At the HSE06 hybrid DFT level, MgCd₂HgTe₄ (space group P2/m, monoclinic) shows a computed band gap of 0.00 eV. At the HSE06 hybrid DFT level, monoclinic yttrium oxide shows a computed band gap of 5.63 eV. Experimentally, Y2O3 (Ia-3) has a band gap of 5.5 eV. At the HSE06 hybrid DFT level, CaLaZn₂As₂ (space group P-3m1, trigonal) shows a computed band gap of 0.00 eV. According to r2SCAN meta-GGA, Mg2Zn2S3Se (space group Pm) (-1.6% uniaxial strain along [010]) has a computed band gap of 2.82 eV. According to HSE06 hybrid DFT, GdRbO₂ (space group R-3m, rhombohedral) has a computed band gap of 1.86 eV. According to HSE06 hybrid DFT, GaAl₃N₄ (space group Cm, monoclinic) has a computed band gap of 4.91 eV. Measurements on Al0.75Ga0.25N (alloy, wurtzite, P63mc) find a band gap of 5.25 eV (film, 300 K, deep-UV photoluminescence). At the HISS+SOC level, Ca₂AuB (space group R3m, rhombohedral) (constrained to the Ca₂IrB lattice) shows a computed band gap of 0.00 eV. At the HSE06 hybrid DFT level, Zr₂Ta₂SiGe (space group Imma, orthorhombic) ((001)-plane biaxial strain: +2%) shows a computed band gap of 0.00 eV. At the HSEsol level, B₂NP (space group P3m1, trigonal) ((10-10)-plane biaxial strain: +1%) shows a computed band gap of 0.82 eV. At the HSE06 hybrid DFT level, CaAgAsO₄ (space group Cmcm, orthorhombic) shows a computed band gap of 3.16 eV. At the r2SCAN+SOC level, Zr3Al3Si2C4 (space group P-3m1) shows a computed band gap of 0.00 eV. At the r2SCAN0 level, strontium orthogermanate (space group Ama2, orthorhombic) shows a computed band gap of 6.05 eV. At the HSE06 hybrid DFT level, GeSi₃ (space group Pmn2₁, orthorhombic) shows a computed band gap of 1.09 eV. At the optB86b-vdW level, TiSb₂Rh₉ (space group P-3m1, trigonal) shows a computed band gap of 0.00 eV. At the HSE06 hybrid DFT level, calcium stannate (space group C2/m, monoclinic) shows a computed band gap of 4.01 eV. When CaSnO3 (orthorhombic perovskite, Pnma) is measured, the band gap is 4.4 eV. According to HSE06 hybrid DFT, MoRuRhSi (space group I4/mmm) has a computed band gap of 0.00 eV. At the HSE06 hybrid DFT level, Pt₂Cd₃ (space group P-3m1, trigonal) shows a computed band gap of 0.00 eV. According to DFT-LDA, MnNi₃Ga₂ (space group P-3m1, trigonal) ((0001)-plane biaxial strain: -1.5%) has a computed band gap of 0.00 eV. According to HISS, TiMo₂ (space group Fd-3m, cubic) has a computed band gap of 0.00 eV. According to HSE06 hybrid DFT, CaNi₄O₈ (space group R-3m, rhombohedral) (uniaxial [0001] strain of -1.5%) has a computed band gap of 1.61 eV. At the mBJ level, Mg₂AgGaSe₄ (space group I-42m, tetragonal) (+3.38% shear deformation between [100] and [001]) shows a computed band gap of 2.54 eV. According to HSE06 hybrid DFT, TiRh₂In (space group P4/mmm, tetragonal) has a computed band gap of 0.00 eV. At the evGW@r2SCAN level, Cr2P2O7 (space group C2/m) (remark: not the ground state) shows a computed band gap of 6.10 eV. At the HSE06 hybrid DFT level, CaGaH₅ (space group P2₁, monoclinic) shows a computed band gap of 3.32 eV.